Simulation summary

In the lab, Ba2O6SbTb (Fm-3m) shows a = 8.452 Å (diffraction). Calculations on Ba$_{2}$O$_{6}$SbTb (No. 225) with PBEsol yield a cell length a of 8.426 angstrom.
Calculations on a Cd-for-Ir substitution in Ir$_{3}$Nb (No. 221) (on 1 of 24 sublattice sites) with r2SCAN yield a cell length a of 3.912 angstrom, an average bond length at the dopant site (12 nearest neighbors) of 2.819 angstrom and a change in average atomic volume of 0.987 %.
Calculations on Ba$_{2}$F$_{6}$Mg (No. 139) with HSE06 yield a cell length a of 4.050 angstrom, a lattice parameter c of 16.54 angstrom, a ρ of 5.056 g/cm³, an average nearest-neighbor distance of 2.246 angstrom and a minimum interatomic distance of 1.928 angstrom.
Calculations on an In-for-Bi substitution in Bi$_{2}$O$_{2}$Te (No. 139) (on 1 of 10 sublattice sites) with r2SCAN yield a cell length a of 3.967 angstrom, a lattice parameter c of 12.74 angstrom, an average bond length at the dopant site (4 nearest neighbors) of 2.265 angstrom and a change in average atomic volume of -1.411 %.
With r2SCAN, we obtain for ordered Ge$_{1.5}$Si$_{0.5}$C (No. 1) a cell length a of 3.439 angstrom, a b of 4.986 angstrom, a lattice parameter c of 5.965 angstrom, a ρ of 5.063 g/cm³, an average nearest-neighbor distance of 1.864 angstrom and a mean nearest-neighbour distance of Ge of 2.064 angstrom.
In experiments on SnTi3 (P63/mmc), a = 5.916, c = 4.764 Å (hexagonal D0_19, literature value). Calculations on D019 SnTi$_{3}$ (No. 194) with r2SCAN yield a cell length a of 5.893 angstrom and a lattice parameter c of 4.750 angstrom.
Calculations on a S-for-Se substitution in ordered InTe$_{0.5}$Se$_{0.5}$ (No. 166) (on 1 of 7 sublattice sites) with r2SCAN yield a cell length a of 4.284 angstrom, a lattice parameter c of 20.76 angstrom, an average bond length at the dopant site (6 nearest neighbors) of 2.894 angstrom and a change in average atomic volume of -0.716 %.
Calculations on a Sn-for-Si substitution (site 2 of 2) in C$_{4}$Si$_{2}$TiW (No. 156) (25% Sn-doped) with r2SCAN yield a cell length a of 3.223 angstrom, a lattice parameter c of 10.98 angstrom, an average bond length at the dopant site (4 nearest neighbors) of 2.137 angstrom and a change in average atomic volume of 5.804 %.
Calculations on CaZnAl (C2/m) with r2SCAN yield a cell length a of 9.597 angstrom, a b of 5.564 angstrom and a lattice parameter c of 5.589 angstrom.
With PBEsol, we obtain for a Ni-for-Pt substitution in AlCoPtTi (No. 160) (on 1 of 8 sublattice sites) a cell length a of 4.237 angstrom, a lattice parameter c of 10.37 angstrom, an average bond length at the dopant site (8 nearest neighbors) of 2.529 angstrom and a change in average atomic volume of -1.290 %.
Calculations on CoGaNbRh (No. 216) with r2SCAN yield a cell length a of 6.100 angstrom.
With r2SCAN, we obtain for In substituting for Sn (site 1 of 6) in Sn3Ge2 (C2) (1 in 18) a cell length a of 6.197 angstrom, a b of 31.37 angstrom, a lattice parameter c of 4.358 angstrom, an average bond length at the dopant site (4 nearest neighbors) of 2.717 angstrom and a change in average atomic volume of -0.111 %.
With HSE06+D3, we obtain for BrTeY (No. 59) a cell length a of 4.222 angstrom, a b of 6.078 angstrom, a lattice parameter c of 8.271 angstrom, a ρ of 4.638 g/cm³, an average nearest-neighbor distance of 2.887 angstrom and an average interlayer distance d of 8.271 angstrom.
Calculations on a Fe-for-Co substitution (next to 2 Ag, 8 Co and 2 Cu) in AgCo$_{6}$Cu (No. 12) (on 1 of 24 sublattice sites) with PBEsol yield a cell length a of 7.975 angstrom, a b of 3.556 angstrom, a lattice parameter c of 7.159 angstrom, an average bond length at the dopant site (12 nearest neighbors) of 2.531 angstrom and a change in average atomic volume of 0.204 %.
As measured, AsB (F-43m) has a = 4.776 Å (zincblende, 298 K). Calculations on cubic AsB (No. 216) with r2SCAN yield a cell length a of 4.787 angstrom.
In the lab, Al2Te5 (C2/m) shows a = 13.593, b = 4.153, c = 9.839 Å (cell quoted from ICSD 78941, on the paper's own axes). Calculations on Al$_{2}$Te$_{5}$ (No. 12) with r2SCAN+D3(BJ) yield a cell length a of 13.72 angstrom, a b of 4.162 angstrom and a lattice parameter c of 9.957 angstrom.
Calculations on a Sr-for-Sc substitution (next to 2 As, 3 P and 1 Sb) in As$_{2}$P$_{3}$SbSc$_{6}$ (No. 2) (on 1 of 18 sublattice sites) with r2SCAN yield a cell length a of 3.877 angstrom, a b of 7.832 angstrom, a lattice parameter c of 8.718 angstrom, an average bond length at the dopant site (6 nearest neighbors) of 2.919 angstrom and a change in average atomic volume of 2.513 %.
With r2SCAN, we obtain for Cu$_{2}$Sc$_{3}$Zn$_{3}$ (No. 189) a cell length a of 6.719 angstrom and a lattice parameter c of 3.505 angstrom.
With HSE06, we obtain for Mg substituting for Sr (17-fold site) in β-Sr2SiO4 (P21/c) (1 in 16) a cell length a of 5.656 angstrom, a b of 7.127 angstrom, a lattice parameter c of 10.98 angstrom, a d$_{avg}$ (doped site to nearest atom) of 1.939 angstrom and a change in average atomic volume of -0.633 %.
Calculations on Hf$_{4}$N$_{4}$Sc (No. 87) with r2SCAN yield a cell length a of 7.185 angstrom, a lattice parameter c of 4.496 angstrom, a ρ of 11.66 g/cm³, an average nearest-neighbor distance of 2.185 angstrom and a minimum interatomic distance of 2.172 angstrom.
With r2SCAN, we obtain for Cd7ZnS8 (Imm2) a cell length a of 7.722 angstrom, a b of 10.75 angstrom and a lattice parameter c of 7.740 angstrom.
Calculations on Al$_{5}$Fe$_{2}$Ti (No. 139) with r2SCAN yield a cell length a of 3.843 angstrom, a lattice parameter c of 15.29 angstrom, a ρ of 4.330 g/cm³, an average nearest-neighbor distance of 2.609 angstrom and a minimum interatomic distance of 2.572 angstrom.
Calculations on a N-for-O substitution (5-fold site) in AuCoNa$_{2}$O$_{4}$ (No. 38) (on 1 of 16 sublattice sites) with HSE06 (remark: not the ground state) yield a cell length a of 5.646 angstrom, a b of 3.681 angstrom, a lattice parameter c of 11.12 angstrom, an average bond length at the dopant site (2 nearest neighbors) of 1.889 angstrom and a change in average atomic volume of 0.576 %.
Calculations on Ag$_{2}$CuTe$_{4}$V (No. 111) with r2SCAN yield a cell length a of 6.364 angstrom and a lattice parameter c of 5.976 angstrom.
With r2SCAN, we obtain for Ca2Pd9Bi (P4/mmm) a cell length a of 4.094 angstrom and a lattice parameter c of 12.26 angstrom.
Calculations on a Cs-for-Ra substitution in ORa (No. 225) (on 1 of 16 sublattice sites) with r2SCAN yield a cell length a of 5.736 angstrom, an average bond length at the dopant site (6 nearest neighbors) of 3.036 angstrom and a change in average atomic volume of 0.249 %.
With r2SCAN, we obtain for HfMoN$_{6}$Zr$_{4}$ (No. 156) a cell length a of 3.124 angstrom and a lattice parameter c of 16.48 angstrom.
Calculations on a S-for-Te substitution (site 2 of 4) in Bi$_{4}$GeTe$_{7}$ (No. 164) (on 1 of 21 sublattice sites) with r2SCAN+rVV10 yield a cell length a of 4.344 angstrom, a lattice parameter c of 24.21 angstrom, an average bond length at the dopant site (3 nearest neighbors) of 2.761 angstrom and a change in average atomic volume of -0.963 %.
With r2SCAN, we obtain for Mo$_{3}$Pb (No. 223) a cell length a of 5.157 angstrom, a ρ of 11.99 g/cm³, an average nearest-neighbor distance of 2.654 angstrom and a Pb–neighbour distance averaged over the 12 closest atoms of 2.883 angstrom.
Calculations on a Te-for-I substitution in Br$_{2}$HfI$_{2}$ (No. 2) (on 1 of 12 sublattice sites) with r2SCAN+D3(BJ) yield a cell length a of 6.984 angstrom, a b of 7.114 angstrom, a lattice parameter c of 7.908 angstrom, an average bond length at the dopant site (2 nearest neighbors) of 2.925 angstrom and a change in average atomic volume of -0.835 %.
Calculations on a vanadium-for-W substitution in a sheet of MoS$_{3}$SeW (on 1 of 6 sublattice sites) with PBEsol yield a cell length a of 3.171 angstrom, a b of 5.485 angstrom, a separation of the outermost nuclei along the surface normal of 3.284 angstrom, an average bond length at the dopant site (6 nearest neighbors) of 2.379 angstrom and a change in the in-plane area per atom of -0.324 %.
Calculations on a Se-for-S substitution (site 1 of 2) in S$_{3}$Sc$_{4}$Si (No. 139) (on 1 of 12 sublattice sites) with r2SCAN yield a cell length a of 5.291 angstrom, a lattice parameter c of 10.63 angstrom, an average bond length at the dopant site (6 nearest neighbors) of 2.716 angstrom and a change in average atomic volume of 0.929 %.